Formula, Symmetry, Functional, Volume [Å³ per atom], observed
AgWO3(OH)·H2O, P2_1, r²SCAN+rVV10, 9.8, -
La3Lu, Pm-3m, r2SCAN, 35.1, -
Li3SnSb3Te7, R3, r²SCAN+rVV10, 28.8, -
Cr2S3, C2/m, r²SCAN+rVV10, 17.4, -
HfGaAlSi, I-4m2, r2SCAN, 16.2, -
K2Nb4O11, R3c, r2SCAN, 12.4, -
WReO6, Fm-3m, r2SCAN, 13.4, -
Ba4InSn3, Pmm2, r2SCAN, 40.5, -
BaLaIn2, Pmmn, PBE, 37.2, -
LuTeI, Cmcm, r²SCAN+rVV10, 38.6, -
BeSnF6, P2_1/c, r²SCAN+rVV10, 13.5, -
Mg3Hg, P6_3/mmc, r2SCAN, 20.7, volume 22.16 Å³/atom (diffraction)
Na4LiIO6, C2/m, r2SCAN, 11.7, -
Pb3Bi2, R-3m, r²SCAN+rVV10, 30.5, -
LuAuTe2, P-421m, r2SCAN, 27.8, -
Cs2KLuF6, Fm-3m, r²SCAN+rVV10, 20.0, -